With DFT-r2SCAN, we obtain for Ca3LaFe4C4 (I4mm) an a-axis length of 4.888 Å, a unit-cell edge length c of 16.38 Å, a crystal density of 4.502 g/cc, a nearest-neighbor distance averaged over all atoms of 2.236 Å, a shortest bond length from La to its first coordination sphere of 2.856 Å and a d_max from La to its first coordination shell of 3.457 Å.

With DFT-PBEsol, we obtain for trigonal VAlC2 (P3m1, #156) a single-crystal elastic constant C13 of 104.5 GPa, a single-crystal elastic constant C33 of 280.8 GPa, a single-crystal elastic constant C44 of 92.29 GPa, a Drude plasma energy ħω_p averaged over directions of 3.642 eV, an intraband plasma frequency ω_p (E ∥ ab) of 3.392 eV and a c-axis Drude plasma frequency of 4.097 eV.

Calculations on tetragonal Zr2VRh (P4/mmm, #123) with DFT-PBEsol yield a heat of formation of -0.3 eV/atom.

Calculations on cubic Mo6PtRh (Pm-3, #200) with DFT-HSE06 (remark: doubtful) yield a DOS near E_F (about ±0.2 eV) of 0.601 states/eV per atom.

With LAK, we obtain for PdAg3 (P63/mmc) a DOS near E_F (about ±0.2 eV) of 0.254 states/eV per atom.

With DFT-r2SCAN, we obtain for K4Br2IClF4 (Amm2) (remark: without LO-TO splitting) a highest Γ-point phonon frequency of 358 1/cm.

Calculations on orthorhombic SiSe2 (Ibam, #72) with HSE06+D3 yield a cell volume per atom of 30 Å^3/atom. Measurements on SiSe2 (Ibam) find a volume of 28.28 Å³/atom (diffraction).

Calculations on hexagonal KBC (P63/mmc, #194) with DFT-r2SCAN yield a cell volume per atom of 12 Å^3/atom.

With PET-OMat-S (machine-learned potential), we obtain for trigonal In7Sn2 (P-31m, #162) (+0.8% biaxial strain in the (11-20) plane) (remark: without LO-TO splitting) a highest Γ-point phonon frequency of 86 1/cm.

Calculations on tetragonal ordered RuRh2In0.5Ga2.5 (I4/mmm, #139) with HISS yield a cell volume per atom of 14 Å^3/atom.

With DFT-HSE06, we obtain for monoclinic ordered Mg0.25Cd0.75S0.5Se0.5 (Pm, #6) a m_h* (harmonic average over directions) of 0.429 m₀, a polycrystalline shear modulus in the Voigt-Reuss-Hill approximation of 17.84 GPa, a Young's modulus (Voigt–Reuss–Hill average) of 48.24 GPa, a VRH Poisson's ratio of 0.352, a v_L (polycrystal) of 4.130 km s⁻¹ and a v_t (polycrystal) of 1.976 km s⁻¹.

With mBJ, we obtain for orthorhombic ordered Cd0.5Hg0.25Zn0.25Se0.75S0.25 (Pmm2, #25) (+2.4% biaxial strain in the (001) plane) a calculated electronic band gap of 1.5 eV.

With PET-MAD-S 1.6 (machine-learned potential), we obtain for chalcopyrite CuInS2 (I-42d) (+2% biaxial strain in the (001) plane) a cell volume per atom of 21 Å^3/atom. When unstrained CuInS2 (I-42d) is measured, the volume is 21.20 Å³/atom (diffraction).

Calculations on Ba3HfTi2O9 (P-3m1) with SevenNet-0 (machine-learned potential) yield a polycrystalline shear modulus in the Voigt-Reuss-Hill approximation of 96.98 GPa, a Young's modulus (Voigt–Reuss–Hill average) of 242.2 GPa, a single-crystal elastic constant C11 of 295.0 GPa, a single-crystal elastic constant C12 of 97.95 GPa, a single-crystal elastic constant C13 of 92.01 GPa and a single-crystal elastic constant C33 of 292.7 GPa.

Calculations on tetragonal PtS (P42/mmc, #131) (+1% uniaxial strain along [100]) with DFT-PBEsol yield an elastic strain energy of 0.867 meV per atom and a σ_uniaxial (tensile > 0) of 1.521 GPa.

Calculations on rhombohedral Y3MoO6 (R-3, #148) with GAM yield a heat of formation of -2.6 eV/atom.

With optB88-vdW, we obtain for hexagonal AgTaCu2 (P-6m2, #187) (remark: doubtful: it includes the strain energy of another functional's geometry) a heat of formation of 0.2 eV/atom.

Calculations on tetragonal CaAgAsO4 (I-4, #82) with DFT-r2SCAN yield a wavenumber of the lowest-lying optical phonon at the Brillouin zone centre (negative if imaginary) of 55.98 1/cm, an ε_∞ (isotropic average) of 2.832 and a polarization-averaged long-wavelength refractive index of 1.683.

Calculations on monoclinic PtPdTl (C2/m, #12) with PET-OMat-S (machine-learned potential) yield a B_0 of 131 GPa.

With PBE0+SOC, we obtain for rhombohedral ZnPbF6 (R-3, #148) (+2% uniaxial strain along [1-100]) a calculated electronic band gap of 4.9 eV.

With r2SCAN+D3(BJ), we obtain for trigonal Hf2SnS2Se4 (P3m1, #156) (+1.5% biaxial strain in the (0001) plane) an elastic strain energy of 5.112 meV per atom and an average of the two in-plane principal stresses (tension taken as positive) of 2.169 GPa.

With MACE-MPA-0 (machine-learned potential), we obtain for orthorhombic ZrTaW2Si2 (Fmm2, #42) a polycrystalline shear modulus in the Voigt-Reuss-Hill approximation of 110.9 GPa, a Young's modulus (Voigt–Reuss–Hill average) of 286.6 GPa, a VRH Poisson's ratio of 0.292, a v_L (polycrystal) of 5.556 km s⁻¹, a v_t (polycrystal) of 3.013 km s⁻¹ and a Debye temperature derived from elastic moduli of 399.2 K.

With WC, we obtain for cubic Sr2HfAlO6 (Fm-3m, #225) a DOS near E_F (about ±0.2 eV) of 0.473 states/eV per atom.

With DFT-PBEsol, we obtain for tetragonal HfRu2Si2 (I4/mmm, #139) (on the lattice of HfNi2Si2) a DOS near E_F (about ±0.2 eV) of 0.623 states/eV per atom, a Drude plasma energy ħω_p averaged over directions of 6.201 eV, an intraband plasma frequency ω_p (E ∥ ab) of 5.672 eV, a c-axis Drude plasma frequency of 7.141 eV, an orientation-averaged ρλ product of 7.601 10⁻¹⁶ Ω m² and an in-plane ρλ product of 8.519 10⁻¹⁶ Ω m².

Calculations on trigonal ordered W0.5Mo0.5N (P3m1, #156) with DFT-HSE06 yield a Debye temperature derived from elastic moduli of 412.4 K.

With r2SCAN+rVV10, we obtain for monoclinic Sn3Se4TeS (Cm, #8) a crystal density of 5.689 g/cc, a nearest-neighbor distance averaged over all atoms of 2.679 Å, an a-axis length of 6.665 Å, a cell length b of 11.54 Å, a unit-cell edge length c of 6.310 Å and a lattice angle β of the conventional cell of 90.64 °.

Calculations on trigonal TlCdAsCl6 (P312, #149) (on the lattice of TlCdSbCl6) with DFT-HSE06 yield a calculated direct gap E_g,dir of 4.027 eV.

Calculations on monoclinic Fe2P2O7 (C2/m, #12) with PET-OMat-S (machine-learned potential) (remark: doubtful: it relaxed to a cell whose proportions differ from the given one's by over 8%; without LO-TO splitting) yield a highest Γ-point phonon frequency of 1070 1/cm.

Calculations on triclinic ordered ScAl0.75Ga0.25O3 (P-1, #2) with DFT-r2SCAN yield an a-axis length of 4.949 Å, a cell length b of 5.254 Å, a unit-cell edge length c of 7.280 Å, a crystal density of 4.584 g/cc and a nearest-neighbor distance averaged over all atoms of 1.929 Å.

With AM05, we obtain for monoclinic Cu2ZnY2Se5 (Cm, #8) (remark: doubtful: it includes the strain energy of another functional's geometry) a heat of formation of -0.9 eV/atom.

Calculations on YRhPO (P4/nmm) with DFT-r2SCAN yield a heat of formation of -2.3 eV/atom.

With DFT-PBEsol, we obtain for orthorhombic ZrPtNiCu (Pmmm, #47) a B_0 of 189 GPa.